DFT results

compound	space group	case	measured	theory	remark	result
LaLuAl2O6	I-42m	(001) plane strained biaxially by +2%	-	PBEsol0	-	theoretical band gap 6.2 eV
GeSi8C3	Cm	uniaxially strained by -1% along [001]	-	rev-vdW-DF2	-	density of states within about 0.4 eV of the Fermi level 0.096 states/eV per atom
VNbS4	P-6m2	-	-	rVV10	-	bulk modulus 50 GPa
β-Si3N4	P63/m	-	formation enthalpy -828 kJ/mol (powder, 298.15 K, fluorine combustion calorimetry)	MACE-MPA-0+D3(BJ) (machine-learned potential)	-	formation energy -1.3 eV/atom
BaCuCrF7	C2	-	-	PBE+U	-	volume 14 Å³/atom
Li2IrMoO6	R3	-	-	r2SCAN	-	density of states within about 0.2 eV of the Fermi level 0.362 states/eV per atom; spin polarisation near the Fermi level -94.40 %; largest spin moment on one atom 0.624 μB
SnGeSSe	P2_1/m	-	-	rev-vdW-DF2	-	theoretical smallest direct gap 0.893 eV
ordered W0.5Mo0.5S2	-	two-dimensional structure	-	PBEsol	-	formation energy -0.8 eV/atom
Ga2MoO6	P4_2/mnm	-	-	r2SCAN	-	formation energy -2.0 eV/atom
SrVBi2	I4/mmm	(001) plane strained biaxially by -0.5%	-	PBEsol	-	lattice constant a 4.523 Å; lattice constant c 22.55 Å; density 8.014 g/cm³; mean distance to the nearest neighbour 3.069 Å; shortest distance from Bi to its first shell of neighbours 2.809 Å; longest distance from Bi to its first shell of neighbours 3.483 Å
SrZrN2	R-3m	-	-	PBE	without LO-TO splitting	highest zone-center phonon 573 cm-1
fluorite-type PtAl2	Fm-3m	+2% biaxial strain in the (001) plane	-	MS2	-	density of states within about 0.2 eV of the Fermi level 0.393 states/eV per atom; mean Fermi velocity 9.947 10⁵ m/s
CdCl2-type nickel(II) iodide	-	-	a = 3.892 Å (CdCl2 type), density 5.83 g/cm³ (hexagonal)	rev-vdW-DF2	not the ground state	lattice constant a 3.915 Å; lattice constant c 19.55 Å; density 6.001 g/cm³; mean distance to the nearest neighbour 2.720 Å
GeZrO4	P-4m2	-	-	PBE	-	density 5.719 g/cm³; mean distance to the nearest neighbour 1.963 Å; lattice constant a 3.468 Å; lattice constant c 5.502 Å; mean distance from the Ge site to its 4 nearest neighbours 1.933 Å
gallium(III) nitride	-	-	band gap 3.4 eV (2H)	HSE06	-	theoretical band gap 3.2 eV
cesium germanium tribromide	Pm-3m	same cell size and shape as CsSnBr3	-	LDA	-	theoretical smallest direct gap 1.113 eV
LaMn2Os2B4	P4_2	-	-	PBE	-	lattice constant a 7.419 Å; lattice constant c 3.961 Å
AsCl3	-	sheet	-	PBEsol	-	hole mass (harmonic mean over directions) 2.722 m_e
mercuric sulfide	P6_3mc	(10-10) plane strained biaxially by -1%	unstrained HgS (F-43m): volume 25.05 Å³/atom (diffraction)	SevenNet-l3i5+D3(BJ) (machine-learned potential)	-	volume 26 Å³/atom
In2GaAlO4	P-31m	-	-	PET-OMAD-S (machine-learned potential)	-	volume 12 Å³/atom
HfZr2SnO8	Pmm2	-	-	PET-OMat-S (machine-learned potential)	without LO-TO splitting	highest zone-center phonon 653 cm-1
Zr2Si3C3Sn2	R3m	-	-	r²SCAN+rVV10	-	density of states within about 0.2 eV of the Fermi level 0.393 states/eV per atom
SnGeSeTe	Pmm2	-	-	LDA	-	volume 27 Å³/atom
L10 MnGa	-	P = 9 GPa	-	LDA	-	magnetic moment 1.2 μB/atom